First-principles data

[DFT-PBEsol] rocksalt hafnium nitride (space group Fm-3m): elastic constant C44 = 126.0 GPa, Poisson's ratio (Hill average) = 0.254, longitudinal speed of sound in a polycrystal = 6.085 km/s, transverse speed of sound in a polycrystal = 3.493 km/s, elastic Debye temperature = 513.7 K [experiment: C44 150 GPa (295 K, neutron scattering), Poisson's ratio 0.25 (cubic), Debye temperature 421 K (calorimetric)]